When BaLa2In3 (P4/mmm, tetragonal) is calculated with DFT-PBE, the volume is 33.5 Å³ per atom.
When NaBaHTe (P-6m2) is calculated with r²SCAN+rVV10, the magnetic moment is 0.00 μB per atom.
We ran DFT (r2SCAN) on Rb3WO4F (Imma, orthorhombic) and found that its magnetic moment is 0.00 μB per atom.
When a (11-21) slab of Ni6Si2B (P-62m, hexagonal) is calculated with DFT (r2SCAN) (remark: on the NiB side of (11−21), nearest to Ni), the energy of CH4's fragments side by side in r2SCAN is -0.37 eV.
When a (0001) slab of Ti3As4Se2S4 (P-3m1, trigonal) is calculated with DFT (r2SCAN), the surface energy is 0.05 J/m².
When Zn2ThGe4O12 (P4/nbm, tetragonal) is calculated with hybrid DFT (HSE06), the magnetic moment is 0.00 μB per atom.
We ran DFT (r2SCAN) on La2NiIn (Cmcm, orthorhombic) and found that its computed band gap is 0.00 eV.
When SnS with Na impurities at 10^18.41 cm⁻³, grown at 300 °C under conditions corresponding to 1 on a scale from anion-poor (0) to anion-rich (1) is calculated with HSE (33% exact exchange) defect energies in mass action, the log10 of the holes per cm³ is 18.45 and the supersaturation is -0.136 eV.
We ran r²SCAN+rVV10 on NaPt3B (Pm-3m, cubic) and found that its computed band gap is 0.00 eV.
When NbVO5 (Cm) is calculated with hybrid DFT (HSE06), the computed band gap is 3.23 eV.
We ran r²SCAN+rVV10 on a (0001) slab of titanium nitride fluoride (R-3m, rhombohedral) and found that its semilocal ionisation energy is 7.41 eV and its semilocal electron affinity is 5.59 eV.
When CH3 on Si(111) at +1.2% strain is calculated with LDA, the grafting energy is 0.278 eV per site and the ionisation potential is 3.82 eV.
We ran DFT (r2SCAN) on K2AsF5 (Cmcm, orthorhombic) and found that its volume is 15.7 Å³ per atom.
We ran r²SCAN+rVV10 on sodium hexachlorostannate (R3, rhombohedral) and found that its density is 2.73 g/cm³, its energy above competing phases is 11 meV/atom and its cohesive energy is 3.16 eV/atom.
We ran hybrid DFT (HSE06) on α-ZrNCl (Pmmn) and found that its computed least direct gap is 2.89 eV. Measurements on ZrNCl (R-3m) find a smallest direct gap of 3.4 eV (at an unstated temperature, by optical absorption).
When B2SeS (C2/m, monoclinic) is calculated with hybrid DFT (HSE06), the computed least direct gap is 2.91 eV.
We ran hybrid DFT (HSE06) on Hg3Te2Cl2 (I213, cubic) and found that its computed band gap is 2.78 eV. Experimentally, it has a band gap of 2.63 eV (295 K, absorption edge).
When CsCaHfF7 (Cmcm, orthorhombic) is calculated with hybrid DFT (HSE06), the computed least direct gap is 8.99 eV.
We ran DFT (r2SCAN) on FrGaF4 (I41/a) and found that its density is 4.74 g/cm³ and its energy above competing phases is 75 meV/atom.
We ran DFT-PBE on LiLa3 (Pm-3m, cubic) and found that its density is 5.25 g/cm³, its cohesive energy is 3.44 eV/atom and its states at Fermi level is 1.59 per eV per atom.
When RbCu2I3 (Cmcm, orthorhombic) is calculated with r²SCAN+rVV10, the magnetic moment is 0.00 μB per atom.
When Si: silicon with 1 Pt and 3 H added, in charge state +1, structure 2ec62a is calculated with PBEsol, the energy from the start is -0.12 eV.
We ran DFT (r2SCAN) on a (01-12) slab of LiMgF3 (R-3, rhombohedral) and found that its surface energy is 0.69 J/m².
When Mg3AlP3 (P21/c, monoclinic) is calculated with hybrid DFT (HSE06), the computed band gap is 2.42 eV.
We ran r²SCAN+rVV10 on Na2DyCl5 (P21/c, monoclinic) (remark: 4f levels left out) and found that its computed band gap is 5.39 eV.
We ran DFT (r2SCAN) on BaNd2CoS5 (I4/mcm, tetragonal) and found that its formation energy is -2.00 eV per atom.
When CsTaSe3 (Cmc21, orthorhombic) is calculated with DFT (r2SCAN), the formation energy is -1.18 eV per atom.
When BaPb2O5 (C2/c, monoclinic) is calculated with r²SCAN+rVV10, the formation energy is -1.55 eV per atom.
When Au on 1-plane MgS on InP(110) is calculated with DFT-PBEsol, the log10 of the density of mid-gap states is 13.57 per eV and cm².
We ran DFT (r2SCAN) on Zr2As (I4/mmm, tetragonal) and found that its volume is 19.7 Å³ per atom.
When cubic perovskite ScRh3B is calculated with r²SCAN+rVV10, the formation energy is -0.79 eV per atom.
We ran r²SCAN+rVV10 on CaN (C2/m, monoclinic) and found that its computed band gap is 0.59 eV.